formula & space group & system & experiment & functional & result \\
\hline
WMoS3Se & P3m1 & +1.2% uniaxial strain along [0001] & - & r2SCAN+D3(BJ) & calculated smallest direct gap 1.141 eV \\
ZnO & R3m & - & ZnO (P63mc): band gap 3.2 eV (300 K) & hybrid DFT (HSE06) & calculated smallest direct gap 2.504 eV \\
w-AlN & - & - & band gap 6.2 eV (wurtzite, 300 K, direct) & hybrid DFT (HSE06) & calculated smallest direct gap 5.630 eV \\
SnPbS2 & R-3m & - & - & hybrid DFT (HSE06) & calculated smallest direct gap 0.241 eV \\
chalcopyrite ZnGeAs2 & - & - & band gap 1.15 eV & PBE0 & calculated smallest direct gap 1.623 eV \\
AgCuHgSnTe4 & I-4 & at 2 GPa & - & HSE12s & calculated smallest direct gap 0.419 eV \\
Rb2Ga2SeTe3 & C2 & - & - & DFT (LDA) & calculated smallest direct gap 1.371 eV \\
NaRbBi2Te4 & C2 & - & - & M06-HF & calculated smallest direct gap 6.251 eV \\
LuMgNO & P4/mmm & - & - & optB86b-vdW & calculated smallest direct gap 0.881 eV \\
ZnAs2 & Pna2_1 & - & ZnAs2 (P21/c): band gap 0.98 eV (300 K, exciton line in transmission plus binding energy) & hybrid DFT (HSE06) & calculated smallest direct gap 1.820 eV \\
CsZnSb & R3m & - & - & TPSSh & calculated smallest direct gap 1.117 eV \\
ScTaO4 & C2/c & - & - & AM05 & calculated smallest direct gap 3.894 eV \\
CsBaSrO6I & R3 & - & - & hybrid DFT (HSE06) & calculated smallest direct gap 4.165 eV \\
high-temperature Ru2Ge3 & - & +3% biaxial strain in the (001) plane & unstrained Ru2Ge3 (tetragonal (high-temperature), P-4c2): band gap 0.34 eV (high-temperature phase, from resistivity, resistivity vs temperature) & hybrid DFT (HSE06) & calculated smallest direct gap 0.527 eV; energy relative to the unstrained cell 29.20 meV/atom; mean in-plane stress, positive in tension 9.981 GPa \\
Be2Sn2BiSb3 & C2 & - & - & HISS & calculated smallest direct gap 0.842 eV \\
ZrSn2S6 & C2/m & - & - & r2SCAN+D3(BJ) & calculated smallest direct gap 1.319 eV \\